Simulation summary

Experimentally, ZnS (8-layer polytype, P63mc) at ambient pressure has a volume of 19.71 Å³/atom (diffraction).
Q: What does Stillinger-Weber (force field) give for 8H-ZnS (12 GPa)?
A: The volume is 18.2 Å3/atom.